Ba3Al2F12 (Pnnm): theory against experiment

Volume: calculated: DFT-r2SCAN 14.03 Å³/atom | expt.: 14.12 Å³/atom (diffraction); 14.05 Å³/atom (diffraction)